Measurements on SrMg2Sb2 (P-3m1) find a volume of 29.96 Å³/atom (diffraction). Within HSE06, SrMg2Sb2 [I4/mmm] is found to have a volume of 29.3 Å³/atom. Within HSE06, TlInSe2O6F2 [Pm] is found to have a volume of 15.6 Å³/atom. Within MS1, Ga2S2Te [I41md] is found to have a volume of 26.7 Å³/atom. Within rVV10, Mo2TiTe6 [R-3] is found to have a volume of 27.0 Å³/atom. Within MACE-MPA-0 (machine-learned potential), CaGa2Sb2O7 [R32] is found to have a volume of 16.6 Å³/atom. Mg5CdPt4Au2 [I4/mmm] (at 5 GPa) was studied in MACE-MPA-0 (machine-learned potential), where its volume equals 16.2 Å³/atom. Within optB88-vdW, In3AlP4 [R3m] is found to have a volume of 25.1 Å³/atom. Within optPBE-vdW, LaYPtCu [Amm2] is found to have a volume of 23.9 Å³/atom. Within HSE06, YbAg2Si2 [Fmmm] is found to have a volume of 19.1 Å³/atom. Within SevenNet-l3i5 (machine-learned potential), Cu2PSe4 [I-42m] is found to have a volume of 23.7 Å³/atom. Within PET-OMat-S (machine-learned potential), RbK2AgO2 [I4/mmm] is found to have a volume of 24.2 Å³/atom. NiCu3 [Pmmm] was studied in LDA, where its volume equals 10.6 Å³/atom. ordered Hf0.5Ti0.5Ru [Fm-3m] (-1.2% isotropic strain within the (001) plane) was studied in PBEsol, where its volume equals 15.1 Å³/atom. Within WC, AuAg2Zn [I-4m2] is found to have a volume of 16.0 Å³/atom. Within SevenNet-l3i5 (machine-learned potential), Cd4Co [I4/m] is found to have a volume of 19.8 Å³/atom. Within r²SCAN, AuCa [Cmcm] is found to have a volume of 28.2 Å³/atom. Within LDA, InAl4N2P3 [R3m] is found to have a volume of 16.8 Å³/atom. NiPt3Cu8 [P-3m1] was studied in EAM (force field), where its volume equals 12.0 Å³/atom. Within MS-PBEl, NiCoSe2 [R-3m] is found to have a volume of 18.2 Å³/atom. Within PET-OMAD-S (machine-learned potential), L21 ZrRu2Sn is found to have a volume of 16.3 Å³/atom. MgCdZnTeO6 [R3] was studied in r2SCAN+D3(BJ)-ATM, where its volume equals 11.2 Å³/atom. SrNbNO2 [I4cm] (-0.5% uniaxial deformation along [110]) was studied in r²SCAN, where its volume equals 13.4 Å³/atom. LiAgPb2I6 [R3] was studied in HSE06, where its volume equals 38.4 Å³/atom. As measured, InS (Pnnm) has a volume of 23.29 Å³/atom (diffraction). Within vdW-DF2, indium(II) sulfide [Pnnm] is found to have a volume of 28.2 Å³/atom. Within r²SCAN, TiAlSi [P3_212] is found to have a volume of 15.2 Å³/atom. Ga4Al3Sb4As3 [R3m] was studied in LDA, where its volume equals 25.5 Å³/atom. Measurements on CaF2 (Fm-3m) find a volume of 13.50 Å³/atom (100 K, diffraction). CaF2 [P42/mnm] was studied in PBEsol, where its volume equals 15.8 Å³/atom. Ti2ZnN [R-3m] was studied in PBEsol, where its volume equals 12.7 Å³/atom. Within HSE06+D3(BJ), ordered CaOBr0.25Cl0.75 [Cm] is found to have a volume of 19.3 Å³/atom. Co3PdC [Pm-3m] was studied in HSE06, where its volume equals 11.4 Å³/atom. HfZrMoZn [P4mm] was studied in vdW-DF3-opt2, where its volume equals 18.0 Å³/atom. SbN2F5 [Immm] was studied in HSE06+D3(BJ), where its volume equals 17.5 Å³/atom.